| Formula | Symmetry | Case | Method | Remark | Result | lab value |
|---|---|---|---|---|---|---|
| Zn5BeTe6 | #156 | - | DFT (PBEsol) | - | theoretical band gap 1.45 eV | - |
| CdO | #156 | - | PET-MAD-S 1.6 (machine-learned potential) | without LO-TO splitting | highest zone-center phonon 461 cm⁻¹ | CdO (rocksalt, Fm-3m): highest zone-centre phonon = 262 cm⁻¹ (infrared measurements) |
| CuRuAl2 | #225 | - | PET-OMat-S (machine-learned potential) | without LO-TO splitting | highest zone-center phonon 310 cm⁻¹ | - |
| Hg6S5Te | #156 | - | DFT (PBEsol) | - | lowest optical phonon at the zone centre (negative if imaginary) 13.26 cm⁻¹ | - |
| GaTi2N MAX phase | - | - | BLYP | doubtful: it includes the strain energy of another functional's geometry | formation energy -1.23 eV per atom | - |
| Al2Ni2CoMo | #139 | - | DFT-LDA | - | density of states within about 0.4 eV of the Fermi level 0.705 states/eV per atom; largest spin moment on one atom 0.000 μB | - |
| BaGd2O3 | P-3m1 | - | LDA+U | not the ground state | magnetic moment 2.36 μB per atom | - |
| CdK2SiS4 | #121 | - | HSE06 hybrid DFT | - | theoretical band gap 4.02 eV | - |
| Mo7Ta | #229 | - | MACE-MPA-0 (machine-learned potential) | - | longitudinal speed of sound in a polycrystal 6.371 km/s; transverse speed of sound in a polycrystal 3.135 km/s; elastic Debye temperature 415.8 K | - |
| Cu2InSb | #47 | - | DFT (PBEsol) | - | density 7.963 g/cm³; mean distance to the nearest neighbour 2.666 Å; lattice constant a 3.391 Å; lattice constant b 4.116 Å; lattice constant c 5.434 Å; mean distance from the Cu site to its 6 nearest neighbours 2.683 Å | - |
| Al3NiCuRu | #156 | - | r2SCAN meta-GGA | - | density 6.647 g/cm³; mean distance to the nearest neighbour 2.513 Å; lattice constant a 4.136 Å; lattice constant c 5.131 Å; mean distance from the Cu site to its 8 nearest neighbours 2.545 Å | - |
| Ni7Cu | Fm-3m | on the lattice of Ni7Ag | HSE06 hybrid DFT | - | density of states within about 0.2 eV of the Fermi level 0.342 states/eV per atom; spin polarisation near the Fermi level -22.06 %; largest spin moment on one atom 1.076 μB | - |
| Pb2CdS3 | #71 | (001)-plane biaxial strain: +1.6%, cell clamped out of plane | evGW0@r2SCAN | - | theoretical band gap 1.30 eV | - |
| CdCa4SrTe6 | #12 | - | r2SCAN meta-GGA | - | formation energy -1.66 eV per atom | - |
| CoMnSi2 | #123 | - | optPBE-vdW | - | density of states within about 0.4 eV of the Fermi level 0.402 states/eV per atom | - |
| Bi2Sr3Se6 | #166 | - | rVV10 | - | volume 30.6 Å³ per atom | - |
| RhNaSe2 | #166 | - | PET-MAD-S 1.6 (machine-learned potential) | - | volume 20.3 Å³ per atom | - |
| Bi3Sr6IBr2 | #12 | - | HSE06 hybrid DFT | - | theoretical band gap 1.30 eV | - |
| CaRbCsBr4 | #107 | in the CsRbCaCl4 lattice | r2SCANh | - | theoretical smallest direct gap 5.958 eV | - |
| CoTa2 | #140 | ε_biax = +2% in the (110) plane | MS0 | doubtful: the average over energy may be far from the value at the Fermi level itself, and can even change the other way | density of states within about 0.2 eV of the Fermi level 0.867 states/eV per atom | - |
| In2ZnSSe3 | #1 | - | HSE06 hybrid DFT | - | formation energy -0.74 eV per atom | - |
| VWC2 | #166 | - | HISS+SOC | - | density of states within about 0.2 eV of the Fermi level 0.390 states/eV per atom; mean Fermi velocity 7.678 10⁵ m/s | - |
| ordered Sc0.25Al0.75N | #38 | under 4 GPa | DFT (PBEsol) | - | volume 11.2 Å³ per atom | - |
| Ga2NiY | #166 | - | HSE06 hybrid DFT | without LO-TO splitting | highest zone-center phonon 244 cm⁻¹ | - |